half-Heusler TaFeSb was studied in r2SCAN, where its formation energy from the elements equals -0.19 eV atom⁻¹.
Within PET-MAD-S 1.6+D3(BJ) (machine-learned potential), a two-dimensional structure of SnSeS (remark: doubtful: the cell and its end members may not have kept one structure) is found to have an alloy formation energy referenced to the corresponding SnS2 and SnSe2 sheets of 6.185 meV atom⁻¹.
A sheet of Hf2TiS6 (C2/m) (1 layer) was studied in rev-vdW-DF2, where its theoretical Eg equals 0.60 eV.
Neutral H at an interstitial site in tungsten molybdenum nitride WMoN2 (Pmm2) (supercell size: 32 atoms, reference: pure elements) was studied in vdW-DF-cx (remark: doubtful: it includes the strain energy of another functional's geometry), where its energy of formation equals 1.40 eV.
Ta incorporated on the Hf sublattice in hafnium titanium telluride HfTiTe4 (P-3m1) (1/4 substitution) was studied in optB86b-vdW, where its density of states within about 0.4 eV of the Fermi energy equals 0.434 states/eV per atom.
The (110) surface of WMoGeSi3 (P4mm) (4.6 Å film) was studied in PBEsol, where its mean nearest-neighbour (NN) spacing equals 2.529 Å, its extent of the slab's atomic coordinates along the surface normal equals 3.015 Å and its minimum distance between any two atoms equals 2.493 Å.
S incorporated on the N sublattice in hafnium mononitride (P63/mmc) (doped at 1 in 18, biaxially strained by -3% in the (0001) plane) was studied in PBE, where its length of lattice vector a equals 3.056 Å, its unit-cell edge length c equals 5.629 Å, its average distance from the impurity site to the 6 nearest atoms equals 2.382 Å and its ΔV_atom/V_atom equals 1.706 %.
WMo3Se3S3Te2 (Pm) was studied in HSE06@PBE, where its theoretical Eg equals 1.10 eV.
Within PBE, Co incorporated on the Ni sublattice in intermetallic NiCuAl3 (P3m1) (1/6 substitution) is found to have a density of states within about 0.4 eV of the Fermi energy of 0.214 states/eV per atom.
Within LDA, rock-salt scandium monocarbide (Fm-3m) is found to have a theoretical Eg of 0.00 eV. In the lab, it shows a band gap of 0 eV (a metal, no gap).
Within PET-OMat-S (machine-learned potential), Ni incorporated on the Ag sublattice in NaAgSc2Te2Se2 (P4/mmm) (1/4 substitution) is found to have an energy of substitution of 0.17 eV.
Within PET-MAD-S 1.6 (machine-learned potential), a neutral Ge antisite on the Si site (site 1 of 3) in GeSi7 (R3) (supercell of 32 atoms, under silicon-rich conditions) is found to have an energy of formation of -1.58 eV.
Within PBEsol, the neutral Sn vacancy (site 2 of 2) in mercury zinc tin phosphide HgZn2Sn3P6 (P-4m2) (periodic cell with 24 atoms) (remark: doubtful) is found to have a total magnetic moment per cell of 0.000 Bohr magnetons.
Nb incorporated on the Hf sublattice in cubic Laves phase HfZn2 (1/8 substitution) was studied in PBEsol, where its energy of substitution equals 0.24 eV.
Within PBE, Ag2As2S3Te3 (Cm) is found to have a formation energy from the elements of 0.02 eV atom⁻¹.
GeBi2Se4 (R3m) was studied in LDA, where its theoretical direct gap Eg,dir equals 0.379 eV.
Within r2SCAN, the (11-20) surface of AgCu2 (P-3m1) (4.0 Å film) is found to have a specific surface energy of 1.33 J m⁻².
Within PBEsol, a (001)-oriented surface of CrGeTe2 (Pnnm) (8.1 Å thick film) is found to have a specific surface energy of 0.50 J m⁻².
A (10-10)-oriented surface of zirconium titanium nitride ZrTi2N3 (P-3m1) (5.3 Å thick film) was studied in r²SCAN+rVV10 (remark: doubtful: it includes the strain energy of another functional's geometry), where its specific surface energy equals 3.03 J m⁻².
Within vdW-DF-cx, MgCdGe2P4 (I-4) is found to have a directionally averaged hole effective mass (harmonic mean) of 0.225 m_0, a Voigt–Reuss–Hill shear modulus of 30.91 GPa, a Hill Young's modulus EH of 79.82 GPa, a highest Γ-point phonon frequency of the simulation cell of 378.4 cm⁻¹, a MgGeP2–CdGeP2 mixing energy (I-42d endmembers as reference) of -1.388 meV atom⁻¹ and a Hill-averaged Poisson ratio of 0.291.
Within PBE, neutral N at an interstitial site in tungsten molybdenum boride W3MoB8 (P3m1) (supercell size: 48 atoms, reference: pure elements) is found to have an energy of formation of 3.41 eV.
Within PBE, the vanadium tungsten nitride VWN2 (P-6m2) is found to have a formation energy from the elements of -0.72 eV atom⁻¹.
Within PBE, a (110)-oriented surface of PbSn4SeTe4 (I4mm) (9.6 Å thick film) is found to have a mean nearest-neighbour (NN) spacing of 2.981 Å, an extent of the slab's atomic coordinates along the surface normal of 6.498 Å and a minimum distance between any two atoms of 2.747 Å.
Within PBE, a neutral Te vacancy (next to 3 Cd and 1 Zn) in CdZnTe2 (R3m) (28-atom cell) is found to have a mean radial displacement of the defect's first coordination shell (positive outward) of -0.386 Å and a largest displacement magnitude among host-lattice atoms of 0.776 Å.
A (0001)-oriented surface of hcp scandium (10.2 Å thick film) was studied in PBE, where its work function φ equals 3.60 eV. As measured, Sc (P63/mmc) has a work function of 3.5 eV.
Within r2SCAN, a neutral Al vacancy in Hf6Al2CN (C2/m) (30-atom cell) is found to have a mean radial displacement of the defect's first coordination shell (positive outward) of -0.022 Å and a largest displacement magnitude among host-lattice atoms of 0.077 Å.
Within PBE, Li2NbBiO6 (R-3) is found to have a length of lattice vector a of 5.266 Å, a unit-cell edge length c of 14.46 Å, a crystal density of 5.905 g/cm³, a mean nearest-neighbour (NN) spacing of 1.988 Å and a minimum distance between any two atoms of 1.969 Å.
A (001)-oriented surface of C54 titanium disilicide (Fddd) (8.6 Å thick film) was studied in RPBE, where its work function φ equals 3.55 eV. Measurements on TiSi2 (Fddd) find a work function of 3.95 eV.
The (010) surface of Ca2PbO4 (Pbam) (9.9 Å film) was studied in HSE06@PBE, where its theoretical Eg equals 2.78 eV. Experiment gives Ca2PbO4 (Pbam) an optical gap of 2.94 eV (from a Tauc plot, at an unstated temperature, by diffuse reflectance, on a powder).
the palladium nickel silicide PdNiSi2 (P21/m) was studied in PBE (remark: doubtful: it includes the strain energy of another functional's geometry), where its formation energy from the elements equals -0.48 eV atom⁻¹.
Within PBE, YInB2N4 (Cm) is found to have a minimum distance between any two atoms of 1.431 Å.
Within PBEsol, a (001)-oriented surface of intermetallic NiSn (Pnma) (8.7 Å thick film) is found to have a density of states within about 0.2 eV of the Fermi energy of 0.597 states/eV per atom.